Computed values

Crystal	Symmetry	System	Method	Cell volume per atom [Å^3/atom]	experimental value
AlRu2Nb	P4/mmm, No. 123	P4/mmm ordered phase, 33% dissimilar pairs	DFT-r2SCAN	14.6	AlRu2Nb (Fm-3m): volume = 14.43 Å³/atom (diffraction)
Ni3Pd3GeSi5	P4mm, No. 99	-	DFT-HSE06	13.0	-
ZnO (zinc monoxide)	-	biaxially strained by +2.4% in the (10-10) plane	Tersoff (force field)	12.1	unstrained ZnO (P63mc): volume = 11.90 Å³/atom (298 K, diffraction)
ZrGeSi4N8	I-4	-	DFT-PBEsol	10.8	-
Cd3HgS4	Pm-3m	-	r2SCAN+D3(BJ)	20.2	-
CoFe3Zr2	P63/mmc, No. 194	-	MACE-MPA-0 (machine-learned potential)	14.5	-
V10Fe	C2/m	-	DFT-HSE06	12.7	-
CuNi3	Pmmn, No. 59	-	DFT-r2SCAN	10.7	-
6H hexagonal perovskite Ta2SrBa3O9	-	biaxially strained by +1.6% in the (0001) plane	DFT-PBEsol	16.5	unstrained Ta2SrBa3O9 (P63/m): volume = 16.35 Å³/atom (diffraction)
Ni4Pt	I4/m, No. 87	biaxially strained by +1.6% in the (001) plane	DFT-PBEsol	11.5	-
Ta7Ir	Im-3m	-	DFT-r2SCAN	17.3	-
Au7Ni	I4/mmm, No. 139	-	DFT-PBEsol	16.3	-
TaMo2B2	P4/mbm	+2.4% biaxial strain in the (001) plane	DFT-HSE06	12.1	-
CoCu	P3m1	-	EAM (force field)	11.5	-
HfZnO3	R3c, No. 161	-	vdW-DF	12.2	-
GaTlF6	R-3, No. 148	-	vdW-DF-cx	13.4	-